{"formula": "Ga2AlPAs2", "sg": "Imm2, #44", "xc": "GW (G0W0 from PBEsol)", "computed smallest direct gap [eV]": 1.964}
{"formula": "ordered Ba0.5Sr0.5ZrO3", "sg": "Fm-3m, #225", "case": "+2.25% shear strain between [110] and [001]", "xc": "optB88-vdW", "computed smallest direct gap [eV]": 3.095}
{"formula": "hexagonal CdSe", "xc": "hybrid DFT (HSE06)", "computed smallest direct gap [eV]": 1.614, "experiment": "band gap = 1.75 eV (hexagonal)"}
{"formula": "Ga5AlAs6", "sg": "P3m1, #156", "case": "-1.6% uniaxial strain along [1-100]", "xc": "PBE+D3(BJ)", "computed smallest direct gap [eV]": 0.237}
{"formula": "Sc2ZnSnO6", "sg": "P-6m2", "case": "at 8 GPa", "xc": "DFT-PBE", "computed smallest direct gap [eV]": 0.660}
{"formula": "InAl2P2As", "sg": "P3m1, #156", "xc": "GW (G0W0 from LDA)", "computed smallest direct gap [eV]": 1.371}
{"formula": "Ba2ZrSnO6", "sg": "P4/mmm, #123", "case": "+3.6% biaxial strain in the (110) plane, other dimensions held", "xc": "DFT-PBEsol", "computed smallest direct gap [eV]": 2.816, "experiment": "unstrained BaZr0.5Sn0.5O3 (alloy, Pm-3m): band gap = 4.2 eV (UV-vis diffuse reflectance at room temperature)"}
{"formula": "tetragonal BaTiO3", "sg": "P4mm", "xc": "GW (G0W0 from PBE)", "computed smallest direct gap [eV]": 3.725, "experiment": "smallest direct gap = 3.13 eV (tetragonal, single crystal, 298 K, from k^2 extrapolation, optical absorption edge)"}
{"formula": "Ag4SrSe2I2", "sg": "P4/mmm, #123", "xc": "WC", "computed smallest direct gap [eV]": 0.923}
{"formula": "ordered InAl0.5Ga0.5O3", "sg": "R3, #146", "xc": "PBE0@PBE", "computed smallest direct gap [eV]": 4.223}
{"formula": "LaAlO3", "sg": "I4/mcm, #140", "case": "+3% uniaxial strain along [001]", "xc": "PBE0@PBE", "computed smallest direct gap [eV]": 5.756, "experiment": "unstrained LaAlO3 (R-3c): band gap = 5.6 eV (single crystal, optical measurement)"}
{"formula": "GaAlBN3", "sg": "P-3m1, #164", "xc": "hybrid DFT (HSE06)", "computed smallest direct gap [eV]": 2.680}
{"formula": "SrCdZnAs2", "sg": "P3m1", "xc": "hybrid DFT (HSE06)", "computed smallest direct gap [eV]": 0.961}
{"formula": "Sr2InVO6", "sg": "Fm-3m, #225", "xc": "hybrid DFT (HSE06)", "computed smallest direct gap [eV]": 3.193}
{"formula": "KRbInNaCl6", "sg": "F-43m, #216", "case": "on the lattice of KRbInCuCl6", "xc": "r²SCANh", "computed smallest direct gap [eV]": 4.893}
{"formula": "ZnAl2S4", "sg": "I-4, #82", "xc": "DFT (r2SCAN)", "computed smallest direct gap [eV]": 3.757}